Simulation summary

## K<sub>4</sub>FeCrS<sub>4</sub> [I222]
r2SCAN results
atomic volume: 25.9 Å^3/atom

## NaWN<sub>2</sub> [I-42d], spin polarisation off
r2SCAN results
atomic volume: 15.3 Å^3/atom

## θ-TaN [P-6m2], spin polarisation off
r2SCAN results
atomic volume: 10.8 Å^3/atom
experiment: TaN (P-6m2): volume = 10.78 Å³/atom (diffraction)

## CsTlBa2I6 [Pmn21]
PBE results
atomic volume: 53.8 Å^3/atom